DFT results

[DFT (r2SCAN)] hexagonal Bi1 O6 Sb1 Sn1 (space group P6322): calculated direct band gap = 3.45 eV
[HSEsol] tetragonal Ag1 Rb1 Te1 (space group P4/nmm): calculated direct band gap = 1.54 eV, density = 5.60 g/cc, decomposition energy (negative if stable) = 32 meV per atom
[HSEsol] cubic He1 Te1 Zn1 (space group F-43m): calculated direct band gap = 2.84 eV, density = 5.46 g/cc, decomposition energy (negative if stable) = 145 meV per atom
[hybrid DFT (HSE06)] Ac3BiTe6 (space group R-3c): calculated direct band gap = 1.54 eV
[hybrid DFT (HSE06)] orthorhombic Br2 I1 Mo1 (space group Cmcm): calculated direct band gap = 2.95 eV, density = 4.02 g/cc
[hybrid DFT (HSE06)] trigonal Cu4 Na2 S3 (space group P-31m): calculated direct band gap = 0.83 eV
[hybrid DFT (HSE06)] orthorhombic Cs2 F5 Hg1 Rb1 (space group Pmc21): calculated direct band gap = 4.06 eV
[DFT (r2SCAN)] KBa2Al2F11 (space group I4/mmm): calculated direct band gap = 8.26 eV
[LAK] hexagonal Na3P (space group P63/mmc): calculated direct band gap = 1.41 eV
[hybrid DFT (HSE06)] trigonal Bi1 Li1 Te2 (space group P-3m1): calculated direct band gap = 1.46 eV
[hybrid DFT (HSE06)] rhombohedral P2 Sb1 Se6 Tl1 (space group R3): calculated direct band gap = 1.52 eV; vs experiment: P2 Sb1 Se6 Tl1 (P21): band gap 1.68 eV (powder, diffuse reflectance)
[hybrid DFT (HSE06)] monoclinic ordered NiSb0.5P1.5 (space group Pc): calculated direct band gap = 1.18 eV
[hybrid DFT (HSE06)] Li2BaCdAs2 (space group P2/m): calculated direct band gap = 1.10 eV
[hybrid DFT (HSE06)] CaSiF6 (space group Fm-3m): calculated direct band gap = 9.72 eV
[DFT (r2SCAN)] tetragonal Cu1 Fe1 O2 (space group I-4m2): calculated direct band gap = 1.07 eV
[DFT-PBE] rhombohedral Ac2 Ba1 O8 Si2 (space group R-3m): calculated direct band gap = 4.34 eV
[r²SCAN+U] triclinic Cr3 F7 (space group P-1): calculated direct band gap = 2.47 eV
[hybrid DFT (HSE06)] tetragonal Al1 Cu2 Ga1 S4 (space group P-4m2): calculated direct band gap = 2.16 eV
[DFT (r2SCAN)] monoclinic O6 Pb2 Tc1 Ti1 (space group Pc): calculated direct band gap = 1.51 eV
[hybrid DFT (HSE06)] Sr2SnS4 (space group Ama2): calculated direct band gap = 3.60 eV
[r²SCANh] tetragonal Ba1 O1 (space group I41md): calculated direct band gap = 3.71 eV, density = 6.29 g/cc; vs experiment: Ba1 O1 (NaCl type, Fm-3m): smallest direct gap 3.98 eV (single crystal, 2 K, direct gap at X point); Ba1 O1 (halite, Fm-3m): density 6.09 g/cm³ (calculated from molar volume)
[hybrid DFT (HSE06)] elpasolite Cs2NaBiBr6: calculated direct band gap = 4.10 eV
[PBE+D3] monoclinic F4 O2 P2 (space group P21): calculated direct band gap = 5.52 eV
[hybrid DFT (HSE06)] tetragonal O4 Pb1 Zr1 (space group I41/a): calculated direct band gap = 2.97 eV
[hybrid DFT (HSE06)] tetragonal Gd2 O2 Te1 (space group I4/mmm): calculated direct band gap = 3.00 eV
[DFT-PBE] MgSO4·H2O (space group C2/c): calculated direct band gap = 5.47 eV
[hybrid DFT (HSE06)] SiO2 (space group P63/mmc): calculated direct band gap = 7.30 eV; vs experiment: SiO2 (P42/mnm): optical gap 8.75 eV (single crystal, 290 K, optical absorption threshold)
[hybrid DFT (HSE06)] PbICl (space group Pnma): calculated direct band gap = 3.61 eV
[hybrid DFT (HSE06)] orthorhombic Ba1 Cs1 In1 Te5 Th1 (space group Cmc21): calculated direct band gap = 1.55 eV
[DFT (r2SCAN)] orthorhombic Li1 Mn1 Ni1 O4 (space group Imma): calculated direct band gap = 0.78 eV
[hybrid DFT (HSE06)] BiScO3 (space group C2/c): calculated direct band gap = 4.05 eV
[hybrid DFT (HSE06)] GaAl(BO3)2 (space group P2/c): calculated direct band gap = 7.05 eV, density = 4.32 g/cc, decomposition energy (negative if stable) = 16 meV per atom